Relaxed structures from a DFT study of Ir on W's site in WO3 (P21/c)

They can include metastable forms and reference structures, such as a clean host or a free molecule. Learned potentials proposed many of the starting structures, and made any amorphous part.

A periodic cell (IrO120W39, charge +1, atomic moments summing to 1.8 μB), relaxed in r2SCAN with forces of up to 0.19 eV/Å left:
160
Lattice="5.0934 -10.3897 7.7434 -10.3788 -5.1948 -7.7494 5.4774 -10.3897 -7.7316" pbc="T T T"
Ir -3.615 -14.313 -13.706
O -3.666 -14.637 -11.69
O -1.027 -16.546 -11.571
O -6.309 -11.354 -11.564
W -3.73 -14.199 -9.954
O 0.023 -18.386 -9.914
O -2.575 -18.003 -9.931
W 1.557 -14.192 -9.937
O -5.254 -13.2 -9.943
O 0.027 -13.19 -9.903
O -2.576 -12.811 -9.943
W -1.052 -21.995 -9.395
O -2.226 -20.608 -9.442
W -1.052 -16.796 -9.403
O -4.822 -15.792 -9.434
O 0.46 -15.785 -9.418
O -2.229 -15.406 -9.441
W -6.345 -11.598 -9.412
W -1.052 -11.601 -9.388
O -4.829 -10.596 -9.418
O -7.515 -10.21 -9.438
O -2.228 -10.213 -9.428
O 1.517 -19.15 -7.781
O -3.771 -13.965 -7.825
O 1.519 -13.96 -7.77
O -3.772 -8.765 -7.783
O -1.139 -22.4 -7.687
O -1.131 -17.203 -7.696
O -6.418 -12.019 -7.707
O -1.131 -12.014 -7.684
O 4.172 -11.974 -7.659
O -6.406 -6.826 -7.699
O -0.08 -20.562 -6.061
W 1.439 -19.561 -6.075
O -2.679 -15.765 -6.066
O -0.083 -15.376 -6.067
W -3.844 -14.371 -6.113
W 1.429 -14.381 -6.067
O -5.362 -10.181 -6.065
O -0.062 -10.194 -6.053
W -3.844 -9.176 -6.077
W 1.444 -9.176 -6.072
O -7.99 -5.414 -6.124
O -5.372 -4.973 -6.068
O 2.598 -20.975 -6.038
O 2.606 -15.767 -6.031
O 5.211 -15.371 -6.044
O -2.669 -10.565 -6.038
O 2.634 -10.563 -6.042
O 5.217 -10.09 -6.008
O 0.368 -23.14 -5.562
O 0.361 -17.969 -5.565
O -2.326 -13.173 -5.561
O -4.917 -12.779 -5.597
O 0.365 -12.78 -5.552
O 5.663 -12.754 -5.571
O -7.603 -7.978 -5.556
O -4.926 -7.578 -5.558
O 0.363 -7.588 -5.562
O 2.979 -23.605 -5.528
W -1.178 -22.15 -5.532
O -2.325 -18.368 -5.548
O 2.965 -18.366 -5.544
W -1.174 -16.976 -5.532
W 4.119 -16.968 -5.52
O 2.98 -13.181 -5.515
W -6.443 -11.773 -5.543
W -1.167 -11.782 -5.521
W 4.109 -11.79 -5.524
O -2.326 -7.972 -5.543
O 2.965 -7.975 -5.537
W -6.451 -6.576 -5.546
W -1.166 -6.585 -5.526
O 1.397 -19.798 -3.913
O -3.892 -14.617 -3.944
O 1.395 -14.61 -3.912
O 6.682 -14.602 -3.91
O -3.89 -9.415 -3.92
O 1.394 -9.425 -3.911
O -3.875 -4.202 -3.916
O 4.069 -21.755 -3.821
O -1.217 -16.554 -3.827
O 4.078 -16.559 -3.812
O -6.474 -11.385 -3.83
O -1.213 -11.377 -3.811
O 4.095 -11.348 -3.821
O -1.202 -6.173 -3.82
W 1.361 -19.392 -2.205
W 6.643 -19.385 -2.199
O -0.169 -18.386 -2.174
O 5.118 -18.385 -2.162
O -2.768 -18 -2.195
O 2.518 -18.002 -2.182
O 7.807 -18.003 -2.189
W -3.914 -14.22 -2.244
W 1.361 -14.192 -2.205
W 6.645 -14.196 -2.201
O -0.168 -13.193 -2.166
O 5.116 -13.195 -2.162
O -2.771 -12.819 -2.19
O 2.522 -12.802 -2.196
W -3.926 -9.001 -2.213
W 1.358 -9.005 -2.206
O -0.167 -8.001 -2.167
O -2.766 -7.613 -2.195
O 2.516 -7.617 -2.191
W 1.357 -3.804 -2.203
O -0.168 -2.795 -2.153
O -2.759 -2.409 -2.164
O -5.44 -13.211 -2.146
O 5.553 -20.986 -1.665
O 8.158 -20.594 -1.682
W -1.243 -16.802 -1.661
O -5.004 -15.778 -1.651
O 0.262 -15.786 -1.677
O 5.55 -15.789 -1.667
O -2.427 -15.404 -1.683
O 2.862 -15.403 -1.685
W -1.253 -11.605 -1.652
O -5.019 -10.597 -1.679
O 0.258 -10.599 -1.654
O -2.424 -10.216 -1.695
O 2.862 -10.213 -1.683
W -1.248 -6.406 -1.656
O 0.265 -5.398 -1.673
O -2.421 -5.017 -1.692
W 4.035 -16.792 -1.649
W 4.038 -11.601 -1.65
O 6.611 -19.158 -0.035
O 1.333 -13.956 -0.042
O 6.611 -13.967 -0.035
O -3.921 -13.897 0.035
O 1.32 -8.765 -0.035
O 1.33 -3.578 -0.042
O 3.961 -17.207 0.057
O -1.348 -12.034 0.058
O 3.97 -12.008 0.057
O -1.322 -6.813 0.052
O 2.413 -15.764 1.702
O 7.695 -15.772 1.711
O 5.013 -15.377 1.682
W 1.25 -14.37 1.664
W 6.525 -14.371 1.671
O 2.418 -10.565 1.706
O -0.275 -10.181 1.693
O 5.016 -10.176 1.669
W 1.266 -9.16 1.672
O 2.42 -5.379 1.703
W 1.254 -3.98 1.666
O 2.771 -13.159 2.202
O 0.162 -12.774 2.17
O 5.457 -12.777 2.181
W 3.931 -11.773 2.222
W -1.334 -11.73 2.197
O 2.775 -7.978 2.19
O 0.173 -7.581 2.179
O 6.48 -14.604 3.832
O 1.203 -9.412 3.825
O 3.905 -11.358 3.932
W 3.85 -11.59 6.095

A periodic cell (IrO120W39, charge +3), relaxed in r2SCAN with forces of up to 0.26 eV/Å left:
160
Lattice="5.0934 -10.3897 7.7434 -10.3788 -5.1948 -7.7494 5.4774 -10.3897 -7.7316" pbc="T T T"
Ir -3.625 -14.235 -13.725
O -3.687 -14.589 -11.684
O -1.053 -16.559 -11.579
O -6.305 -11.379 -11.596
O 0.024 -18.394 -9.928
O -2.575 -18.016 -9.918
W -3.744 -14.194 -9.946
W 1.537 -14.207 -9.947
O -5.265 -13.198 -9.931
O 0.018 -13.2 -9.909
O -2.584 -12.81 -9.928
O -4.834 -15.794 -9.451
O -7.516 -10.213 -9.484
W -1.052 -21.996 -9.39
O -2.226 -20.618 -9.42
W -1.071 -16.8 -9.405
O 0.455 -15.798 -9.44
O -2.236 -15.412 -9.443
W -6.35 -11.595 -9.416
W -1.058 -11.604 -9.404
O -4.829 -10.597 -9.434
O -2.234 -10.217 -9.446
O 1.517 -19.19 -7.781
O -3.782 -13.98 -7.822
O 1.506 -13.982 -7.766
O -3.751 -8.76 -7.774
O -1.093 -22.41 -7.665
O -1.122 -17.209 -7.696
O -6.414 -11.977 -7.702
O -1.106 -11.999 -7.692
O 4.176 -11.967 -7.66
O -6.443 -6.776 -7.677
O -0.075 -20.601 -6.06
W 1.444 -19.596 -6.076
O -2.703 -15.803 -6.071
O -0.106 -15.384 -6.063
W -3.848 -14.409 -6.117
W 1.41 -14.4 -6.067
O -2.677 -10.592 -6.065
O 2.631 -10.594 -6.06
W 1.449 -9.204 -6.077
W -3.745 -9.15 -6.069
O -5.426 -4.965 -6.067
O 2.575 -21.036 -6.038
O 2.578 -15.805 -6.038
O 5.188 -15.36 -6.032
O -0.069 -10.191 -6.04
O -5.358 -10.125 -6.042
O 5.258 -10.081 -6.001
O -8.069 -5.343 -6.033
O 2.945 -23.637 -5.599
O 0.435 -23.17 -5.593
W -1.354 -22.047 -5.58
O -2.312 -18.412 -5.569
O 2.981 -18.408 -5.563
O 0.368 -17.991 -5.578
O -2.315 -13.195 -5.586
O -4.907 -12.755 -5.596
O 0.388 -12.782 -5.551
O 5.681 -12.727 -5.59
W -6.34 -11.657 -5.556
O -7.595 -7.981 -5.593
O -2.282 -7.993 -5.553
O 3.023 -8.032 -5.558
O 0.403 -7.567 -5.568
W -1.161 -17.004 -5.544
W 4.078 -16.961 -5.533
O 2.998 -13.225 -5.52
W -1.156 -11.814 -5.533
W 4.093 -11.823 -5.534
O -4.894 -7.562 -5.537
W -6.413 -6.614 -5.548
W -1.118 -6.569 -5.539
O -3.896 -14.616 -3.978
O 1.387 -19.795 -3.924
O 1.387 -14.622 -3.92
O 6.685 -14.591 -3.921
O -3.867 -9.418 -3.932
O 1.401 -9.419 -3.929
O -3.889 -4.202 -3.928
O 4.061 -21.777 -3.846
O -1.224 -16.589 -3.839
O 4.048 -16.574 -3.826
O -6.468 -11.371 -3.832
O -1.223 -11.4 -3.826
O 4.073 -11.363 -3.835
O -1.192 -6.178 -3.836
W -3.935 -14.231 -2.278
W 1.354 -19.397 -2.214
W 6.635 -19.38 -2.207
O 5.112 -18.387 -2.178
O -2.781 -18.001 -2.184
O 2.512 -18.007 -2.181
O 7.806 -17.998 -2.165
W 1.348 -14.199 -2.212
W 6.631 -14.202 -2.21
O -5.452 -13.216 -2.166
O -0.177 -13.203 -2.172
O 5.113 -13.2 -2.167
O -2.788 -12.831 -2.186
O 2.513 -12.813 -2.202
W -3.931 -9 -2.223
W 1.352 -9.006 -2.223
O -0.173 -8.009 -2.178
O -2.765 -7.618 -2.192
O 2.513 -7.62 -2.195
W 1.337 -3.801 -2.211
O -0.181 -2.793 -2.163
O -2.77 -2.417 -2.154
O -0.181 -18.394 -2.142
O 5.55 -20.988 -1.716
O 8.151 -20.593 -1.678
W -1.261 -16.802 -1.659
W 4.025 -16.794 -1.65
O -5.018 -15.784 -1.689
O 0.248 -15.797 -1.693
O 5.548 -15.796 -1.689
O -2.443 -15.403 -1.702
O 2.856 -15.412 -1.688
W -1.263 -11.611 -1.662
W 4.024 -11.6 -1.661
O -5.017 -10.606 -1.7
O 0.246 -10.6 -1.67
O -2.427 -10.227 -1.704
O 2.85 -10.216 -1.693
W -1.252 -6.407 -1.658
O 0.267 -5.407 -1.697
O -2.422 -5.023 -1.702
O 1.317 -3.61 -0.053
O 6.597 -19.178 -0.038
O 1.313 -13.99 -0.044
O 6.59 -13.961 -0.029
O -3.976 -13.918 0.009
O 3.951 -12 0.049
O 1.327 -8.73 -0.035
O 3.973 -17.206 0.059
O -1.351 -12.026 0.063
O -1.312 -6.811 0.051
O 2.389 -15.794 1.708
O 4.993 -15.348 1.681
W 1.232 -14.406 1.659
W 6.419 -14.212 1.693
O 2.363 -10.575 1.694
O 4.981 -10.155 1.671
O -0.269 -10.12 1.732
W 1.37 -8.983 1.692
O 2.406 -5.394 1.716
W 1.247 -3.997 1.658
O 7.631 -15.79 1.757
O 5.44 -12.715 2.142
O 2.823 -7.969 2.145
O 2.76 -13.179 2.184
O 0.154 -12.776 2.153
W 3.798 -11.707 2.193
W -1.218 -11.591 2.152
O 0.18 -7.553 2.171
O 6.456 -14.574 3.813
O 1.234 -9.379 3.81
O 3.847 -11.353 3.907
W 3.822 -11.598 6.092

A periodic cell (IrO120W39, charge -2, atomic moments summing to 0.9 μB), relaxed in r2SCAN with forces of up to 0.12 eV/Å left:
160
Lattice="5.0934 -10.3897 7.7434 -10.3788 -5.1948 -7.7494 5.4774 -10.3897 -7.7316" pbc="T T T"
Ir -3.616 -14.289 -13.684
O -3.683 -14.549 -11.672
O -1.016 -16.578 -11.573
O -6.304 -11.365 -11.562
O -2.599 -17.981 -9.954
O 0.008 -18.404 -9.902
W -3.742 -14.194 -9.935
W 1.541 -14.19 -9.948
O -5.277 -13.206 -9.892
O 0 -13.207 -9.915
O -2.599 -12.787 -9.897
O -2.228 -20.569 -9.459
O -4.808 -15.802 -9.458
O -2.218 -15.383 -9.468
O -2.213 -10.19 -9.451
W -1.06 -21.983 -9.417
W -1.06 -16.79 -9.438
O 0.467 -15.801 -9.442
W -6.348 -11.59 -9.425
W -1.059 -11.591 -9.407
O -4.815 -10.604 -9.435
O -7.511 -10.19 -9.444
O 1.524 -19.145 -7.792
O -3.771 -13.983 -7.755
O 1.507 -13.956 -7.803
O -3.769 -8.76 -7.814
O -1.171 -22.352 -7.705
O -1.137 -17.166 -7.72
O -6.419 -12.003 -7.715
O -1.139 -11.983 -7.698
O 4.138 -12.02 -7.697
O -6.399 -6.842 -7.715
O -0.065 -20.551 -6.057
W 1.464 -19.541 -6.079
O 5.215 -15.401 -6.074
W 1.493 -14.289 -6.074
O 2.596 -10.566 -6.053
O -5.359 -10.187 -6.085
W -3.889 -9.093 -6.088
W 1.464 -9.136 -6.086
O -5.315 -5.009 -6.069
O 2.616 -20.958 -6.049
O 2.606 -15.761 -6.042
O -2.671 -15.738 -5.993
O -0.054 -15.358 -6.038
W -3.835 -14.337 -6.025
O -2.671 -10.527 -6.021
O -0.068 -10.152 -6.048
O 5.227 -10.249 -6.017
O -7.922 -5.45 -6.049
O 3.007 -23.548 -5.588
O 0.296 -23.154 -5.629
W -1.16 -22.126 -5.551
O 2.975 -18.365 -5.556
O -2.302 -18.33 -5.582
O 0.379 -17.96 -5.588
O 2.948 -13.159 -5.584
O -4.932 -12.754 -5.566
O 0.327 -12.756 -5.595
O 5.626 -12.838 -5.556
W -6.462 -11.741 -5.551
W 4.17 -11.68 -5.557
O -7.594 -8.049 -5.558
O -2.312 -7.952 -5.555
O 2.936 -7.956 -5.571
O -4.917 -7.596 -5.6
O 0.356 -7.562 -5.579
W -6.555 -6.528 -5.582
W -1.126 -16.914 -5.542
W 4.117 -16.934 -5.538
O -2.333 -13.132 -5.536
W -1.194 -11.703 -5.533
W -1.165 -6.548 -5.537
O 1.41 -19.801 -3.925
O 1.404 -14.583 -3.911
O 6.672 -14.627 -3.912
O -3.894 -9.408 -3.919
O 1.405 -9.4 -3.924
O -3.88 -4.211 -3.927
O 4.077 -21.762 -3.816
O -1.172 -16.564 -3.819
O 4.081 -16.548 -3.822
O -3.88 -14.547 -3.82
O 4.074 -11.373 -3.821
O -6.503 -11.333 -3.84
O -1.2 -11.337 -3.809
O -1.204 -6.151 -3.821
W 1.353 -19.387 -2.214
W 6.638 -19.381 -2.205
O -0.181 -18.41 -2.197
O 5.096 -18.4 -2.18
O -2.784 -17.979 -2.201
O 2.502 -17.981 -2.199
O 7.773 -17.971 -2.196
W 1.347 -14.189 -2.203
W 6.642 -14.2 -2.209
O -5.505 -13.18 -2.157
O -0.185 -13.196 -2.177
O 5.096 -13.208 -2.173
O 2.5 -12.785 -2.178
W -3.93 -8.996 -2.215
W 1.354 -8.996 -2.216
O -0.183 -8.004 -2.185
O -2.786 -7.589 -2.211
O 2.503 -7.593 -2.194
W 1.354 -3.793 -2.211
O -0.19 -2.814 -2.183
O -2.794 -2.4 -2.203
W -3.937 -14.159 -2.074
O -2.777 -12.751 -2.133
O 5.562 -20.991 -1.681
O 8.154 -20.58 -1.69
W -1.242 -16.789 -1.676
W 4.03 -16.791 -1.666
O -5.024 -15.807 -1.673
O 0.294 -15.802 -1.684
O 5.557 -15.801 -1.678
O -2.379 -15.396 -1.705
O 2.879 -15.386 -1.7
W -1.249 -11.583 -1.668
W 4.034 -11.602 -1.677
O -5.011 -10.595 -1.687
O 0.289 -10.593 -1.697
O -2.399 -10.175 -1.691
O 2.881 -10.193 -1.71
W -1.252 -6.397 -1.677
O 0.272 -5.404 -1.686
O -2.416 -5 -1.701
O 6.599 -19.144 -0.062
O -3.956 -13.986 -0.073
O 1.323 -13.95 -0.057
O 6.607 -13.939 -0.057
O 1.321 -8.76 -0.056
O 1.314 -3.565 -0.06
O 3.964 -17.198 0.042
O -1.284 -11.975 0.047
O 3.981 -11.978 0.042
O -1.333 -6.821 0.027
O 2.443 -15.744 1.689
O 7.695 -15.739 1.701
O 5.038 -15.349 1.685
W 1.25 -14.351 1.658
W 6.554 -14.326 1.66
O 2.418 -10.564 1.689
O -0.258 -10.168 1.692
O 5.021 -10.155 1.738
W 1.263 -9.146 1.66
O 2.4 -5.404 1.68
W 1.254 -3.958 1.654
O 2.796 -13.163 2.183
O 0.196 -12.774 2.17
O 5.466 -12.746 2.176
W -1.34 -11.75 2.192
W 3.929 -11.75 2.215
O 2.778 -7.98 2.19
O 0.166 -7.58 2.162
O 6.497 -14.588 3.824
O 1.21 -9.407 3.819
O 3.873 -11.358 3.928
W 3.839 -11.595 6.073

A periodic cell (IrO120W39, atomic moments summing to 2.7 μB), relaxed in r2SCAN:
160
Lattice="5.0934 -10.3897 7.7434 -10.3788 -5.1948 -7.7494 5.4774 -10.3897 -7.7316" pbc="T T T"
Ir -3.63 -14.327 -13.686
O -3.688 -14.622 -11.675
O -1.013 -16.558 -11.561
O -6.3 -11.349 -11.563
O 0.018 -18.389 -9.904
O -2.58 -17.993 -9.94
W -3.732 -14.194 -9.945
W 1.551 -14.189 -9.947
O -5.259 -13.194 -9.925
O 0.018 -13.19 -9.915
O -2.583 -12.801 -9.938
W -1.051 -21.989 -9.397
O -2.228 -20.596 -9.443
W -1.053 -16.794 -9.405
O -4.823 -15.788 -9.434
O 0.457 -15.783 -9.418
O -2.23 -15.4 -9.446
W -6.345 -11.592 -9.41
W -1.053 -11.592 -9.402
O -4.829 -10.59 -9.42
O -7.516 -10.201 -9.436
O -2.23 -10.203 -9.436
O 1.52 -19.144 -7.783
O -3.769 -13.959 -7.808
O 1.52 -13.945 -7.788
O -3.775 -8.751 -7.795
O -1.139 -22.385 -7.687
O -1.129 -17.19 -7.694
O -6.415 -12.012 -7.705
O -1.132 -12.002 -7.696
O 4.152 -12.016 -7.692
O -6.411 -6.824 -7.704
O -0.067 -20.562 -6.058
W 1.45 -19.556 -6.076
O -0.055 -15.361 -6.053
O 5.219 -15.374 -6.059
W -3.838 -14.354 -6.092
W 1.463 -14.342 -6.076
O -5.362 -10.173 -6.072
O -0.073 -10.167 -6.06
O 5.2 -10.184 -6.068
W -3.856 -9.15 -6.084
W 1.446 -9.162 -6.08
O -7.968 -5.421 -6.059
O -5.357 -4.978 -6.068
O 2.614 -20.958 -6.043
O -2.665 -15.741 -6.043
O 2.624 -15.748 -6.042
O 2.617 -10.553 -6.049
O -2.672 -10.542 -6.044
O 3 -23.569 -5.558
O 0.346 -23.161 -5.565
O -2.313 -18.344 -5.551
O 0.373 -17.96 -5.563
O -2.326 -13.151 -5.558
O 2.972 -13.145 -5.553
O -4.917 -12.765 -5.584
O 0.359 -12.76 -5.566
O 5.659 -12.774 -5.558
O -7.594 -7.994 -5.55
O -4.929 -7.569 -5.576
O 0.364 -7.569 -5.563
W -1.174 -22.143 -5.534
O 2.971 -18.358 -5.541
W -1.151 -16.951 -5.532
W 4.122 -16.957 -5.524
W -6.449 -11.763 -5.54
W -1.169 -11.755 -5.532
W 4.145 -11.738 -5.534
O -2.325 -7.956 -5.544
O 2.955 -7.959 -5.543
W -6.478 -6.561 -5.546
W -1.165 -6.568 -5.529
O 1.402 -19.8 -3.916
O -3.886 -14.588 -3.908
O 1.409 -14.594 -3.914
O 6.681 -14.611 -3.91
O -3.893 -9.407 -3.92
O 1.4 -9.41 -3.919
O -3.884 -4.215 -3.922
O 4.078 -21.744 -3.817
O -1.201 -16.541 -3.822
O 4.081 -16.545 -3.816
O -6.479 -11.365 -3.828
O -1.217 -11.357 -3.82
O 4.083 -11.361 -3.816
O -1.204 -6.153 -3.821
W 1.36 -19.385 -2.208
W 6.644 -19.38 -2.202
O -0.175 -18.386 -2.182
O 5.111 -18.384 -2.172
O -2.774 -17.988 -2.2
O 2.512 -17.991 -2.193
O 7.801 -17.991 -2.19
W -3.923 -14.207 -2.198
W 1.358 -14.187 -2.207
W 6.646 -14.193 -2.204
O -0.177 -13.191 -2.179
O 5.112 -13.194 -2.168
O -2.78 -12.799 -2.16
O 2.511 -12.794 -2.184
W -3.924 -8.995 -2.213
W 1.359 -8.996 -2.213
O -0.171 -7.993 -2.177
O -2.771 -7.601 -2.201
O 2.516 -7.604 -2.196
W 1.357 -3.797 -2.208
O -0.174 -2.798 -2.179
O -2.772 -2.404 -2.203
O -5.457 -13.2 -2.142
O 5.554 -20.978 -1.667
O 8.15 -20.591 -1.683
W -1.244 -16.796 -1.664
W 4.036 -16.788 -1.654
O -5.016 -15.786 -1.666
O 0.265 -15.783 -1.676
O 5.55 -15.785 -1.666
O -2.423 -15.399 -1.681
O 2.861 -15.399 -1.688
W -1.248 -11.595 -1.662
W 4.038 -11.597 -1.661
O -5.017 -10.593 -1.679
O 0.268 -10.59 -1.685
O -2.42 -10.201 -1.694
O 2.866 -10.204 -1.693
W -1.249 -6.398 -1.662
O 0.265 -5.391 -1.674
O -2.423 -5.008 -1.694
O 6.607 -19.14 -0.045
O -3.952 -13.941 0.017
O 1.319 -13.947 -0.047
O 6.616 -13.949 -0.041
O -1.304 -11.998 0.048
O 1.32 -8.757 -0.046
O -1.321 -6.814 0.044
O 1.326 -3.561 -0.047
O 3.963 -17.203 0.052
O 3.974 -11.999 0.051
O 2.427 -15.748 1.691
O 7.709 -15.749 1.708
O 5.027 -15.362 1.681
W 1.248 -14.361 1.66
W 6.537 -14.351 1.667
O 2.425 -10.558 1.693
O -0.263 -10.173 1.685
O 5.028 -10.166 1.686
W 1.258 -9.16 1.663
O 2.422 -5.378 1.694
W 1.256 -3.973 1.66
O 2.782 -13.158 2.197
O 0.187 -12.763 2.179
O 5.467 -12.761 2.18
W -1.341 -11.755 2.201
W 3.93 -11.764 2.212
O 2.778 -7.972 2.197
O 0.177 -7.573 2.175
O 6.494 -14.601 3.828
O 1.209 -9.41 3.823
O 3.894 -11.347 3.92
W 3.841 -11.595 6.081

A periodic cell (IrO120W39, charge +2, atomic moments summing to 0.9 μB), relaxed in r2SCAN:
160
Lattice="5.0934 -10.3897 7.7434 -10.3788 -5.1948 -7.7494 5.4774 -10.3897 -7.7316" pbc="T T T"
Ir -3.572 -14.317 -13.702
O -3.633 -14.644 -11.671
O -1.054 -16.562 -11.571
O -6.311 -11.367 -11.57
O 0.016 -18.396 -9.93
O -2.587 -18 -9.913
W -3.739 -14.2 -9.943
W 1.536 -14.201 -9.938
O -5.256 -13.202 -9.947
O 0.015 -13.198 -9.913
O -2.583 -12.812 -9.921
W -1.06 -21.989 -9.394
O -2.225 -20.601 -9.443
W -1.068 -16.801 -9.399
O -4.83 -15.797 -9.447
O 0.457 -15.798 -9.435
O -2.228 -15.407 -9.416
W -6.351 -11.59 -9.416
W -1.059 -11.597 -9.4
O -4.824 -10.596 -9.434
O -7.514 -10.207 -9.449
O -2.23 -10.211 -9.432
O 1.503 -19.173 -7.781
O -3.799 -13.978 -7.814
O 1.503 -13.981 -7.768
O -3.762 -8.75 -7.782
O -1.121 -22.389 -7.682
O -1.118 -17.215 -7.691
O -6.396 -11.988 -7.703
O -1.104 -12 -7.69
O 4.17 -11.954 -7.657
O -6.384 -6.829 -7.691
O -8.008 -5.418 -6.164
O -0.105 -20.55 -6.051
W 1.429 -19.572 -6.074
O -2.702 -15.786 -6.07
O -0.112 -15.374 -6.063
W -3.85 -14.391 -6.103
W 1.422 -14.415 -6.068
O -2.672 -10.582 -6.069
W 1.441 -9.179 -6.072
W -3.741 -9.138 -6.074
O -5.424 -4.966 -6.053
O 2.555 -21.03 -6.043
O 2.58 -15.8 -6.038
O 5.187 -15.357 -6.028
O 2.642 -10.565 -6.042
O -0.068 -10.188 -6.037
O -5.356 -10.123 -6.045
O 5.28 -10.087 -5.957
O 2.923 -23.641 -5.566
O 0.38 -23.141 -5.554
O -2.325 -18.381 -5.557
O 2.977 -18.404 -5.567
O 0.365 -17.969 -5.557
O -2.318 -13.186 -5.584
O -4.905 -12.752 -5.582
O 5.673 -12.717 -5.595
W -6.344 -11.649 -5.558
O -7.595 -7.982 -5.586
O -2.294 -7.977 -5.566
O 2.979 -7.986 -5.555
O 0.376 -7.571 -5.565
W -1.165 -22.163 -5.536
W -1.168 -16.983 -5.533
W 4.121 -16.99 -5.527
O 2.988 -13.215 -5.522
O 0.384 -12.781 -5.548
W -1.148 -11.808 -5.529
W 4.08 -11.814 -5.527
O -4.891 -7.565 -5.528
W -6.414 -6.61 -5.539
W -1.125 -6.54 -5.539
O 1.402 -19.803 -3.925
O -3.878 -14.612 -3.946
O 1.384 -14.613 -3.918
O 6.678 -14.577 -3.92
O -3.864 -9.418 -3.93
O 1.401 -9.414 -3.917
O -3.888 -4.199 -3.92
O 4.049 -21.753 -3.838
O -1.234 -16.562 -3.83
O 4.053 -16.578 -3.82
O -6.465 -11.356 -3.837
O -1.228 -11.397 -3.82
O 4.068 -11.377 -3.823
O -1.206 -6.169 -3.831
W 1.351 -19.394 -2.218
W 6.634 -19.378 -2.209
O -0.178 -18.395 -2.182
O 5.109 -18.392 -2.173
O -2.779 -18 -2.182
O 2.509 -18.002 -2.182
O 7.801 -17.992 -2.176
W -3.934 -14.225 -2.244
W 1.342 -14.198 -2.209
W 6.63 -14.196 -2.205
O -5.452 -13.213 -2.164
O -0.183 -13.201 -2.164
O 5.104 -13.201 -2.16
O -2.782 -12.827 -2.16
O 2.506 -12.809 -2.182
W -3.936 -9.001 -2.222
W 1.35 -9.002 -2.21
O -0.176 -8.007 -2.174
O -2.773 -7.613 -2.187
O 2.515 -7.616 -2.181
W 1.339 -3.804 -2.205
O -0.182 -2.8 -2.154
O -2.773 -2.413 -2.15
O 5.556 -20.99 -1.71
O 8.155 -20.587 -1.683
W -1.257 -16.806 -1.655
W 4.022 -16.789 -1.658
O -5.015 -15.787 -1.68
O 0.256 -15.798 -1.695
O 5.549 -15.796 -1.693
O -2.436 -15.409 -1.663
O 2.857 -15.402 -1.689
W -1.264 -11.605 -1.654
W 4.024 -11.602 -1.652
O -5.016 -10.603 -1.699
O 0.251 -10.601 -1.668
O -2.425 -10.218 -1.698
O 2.855 -10.215 -1.686
W -1.256 -6.407 -1.655
O 0.266 -5.41 -1.694
O -2.421 -5.018 -1.698
O 6.595 -19.17 -0.037
O 1.296 -13.983 -0.039
O 6.601 -13.976 -0.034
O -3.986 -13.91 0.026
O 1.336 -8.744 -0.034
O 1.311 -3.6 -0.049
O 3.966 -17.194 0.053
O -1.349 -12.012 0.07
O 3.968 -12.001 0.058
O -1.313 -6.808 0.055
O 2.376 -15.784 1.707
O 7.674 -15.786 1.71
O 4.985 -15.351 1.689
W 1.231 -14.385 1.668
W 6.545 -14.37 1.673
O 2.398 -10.574 1.685
O 4.99 -10.164 1.701
O -0.268 -10.118 1.738
W 1.424 -9.053 1.688
O 2.406 -5.384 1.711
W 1.242 -3.987 1.663
O 2.736 -13.167 2.178
O 0.109 -12.78 2.163
O 5.445 -12.772 2.178
W 3.919 -11.787 2.214
W -1.243 -11.569 2.159
O 2.825 -7.957 2.152
O 0.184 -7.564 2.182
O 6.473 -14.594 3.825
O 1.234 -9.387 3.811
O 3.87 -11.38 3.925
W 3.825 -11.593 6.09

A periodic cell (IrO48W15, charge +3), relaxed in HSE06 with forces of up to 0.15 eV/Å left:
64
Lattice="0 -10.3897 0 10.5708 0 0.0118 5.0934 -5.1948 7.7434" pbc="T T T"
O 1.34 -8.745 0.116
O 3.877 -6.8 0.062
O 9.356 -6.795 0.097
O 3.969 -1.523 0.093
O 9.233 -1.513 0.105
O 5.011 -10.207 1.737
W 6.515 -9.195 1.681
O 7.697 -5.388 1.72
O 5.032 -5.001 1.675
W 1.23 -3.965 1.673
W 6.509 -3.959 1.666
O 7.751 -10.562 1.792
O 2.333 -10.471 1.805
O 10.4 -10.083 1.788
Ir 1.263 -9.066 1.801
O 2.45 -5.364 1.798
O 10.345 -5.036 1.757
O 8.086 -7.985 2.133
O 5.421 -7.597 2.077
O 2.778 -2.743 2.11
O 10.748 -2.347 2.065
W 3.98 -11.815 2.215
W 9.145 -11.837 2.212
O 2.721 -8.023 2.182
O 10.818 -7.633 2.188
W 3.953 -6.51 2.179
W 9.097 -6.51 2.184
O 8.071 -2.853 2.227
O 5.497 -2.404 2.198
O 11.769 -9.372 3.838
O 6.464 -9.32 3.815
O 6.453 -4.267 3.77
O 11.762 -4.107 3.82
O 3.866 -11.439 3.905
O 9.218 -11.441 3.903
O 3.934 -6.253 3.886
O 9.15 -6.245 3.892
W 6.466 -3.853 5.449
O 7.645 -12.906 5.534
W 6.459 -9.004 5.53
W 11.742 -3.807 5.536
O 4.987 -13.192 5.616
O 10.245 -13.169 5.648
O 12.951 -12.881 5.645
W 11.754 -9.013 5.57
O 7.663 -7.673 5.613
O 12.952 -7.698 5.609
O 4.965 -7.958 5.658
O 10.263 -7.976 5.655
O 5.291 -10.559 5.993
O 7.88 -10.31 5.963
O 10.572 -5.366 6.008
O 7.875 -5.088 6.033
O 13.181 -5.119 5.967
W 9.121 -11.618 6.095
W 14.43 -11.626 6.119
O 10.567 -10.555 6.089
O 13.172 -10.317 6.064
W 9.127 -6.419 6.114
W 14.428 -6.408 6.128
O 5.31 -5.338 6.089
O 11.707 -14.087 7.725
O 6.422 -8.886 7.71
O 11.716 -8.797 7.724
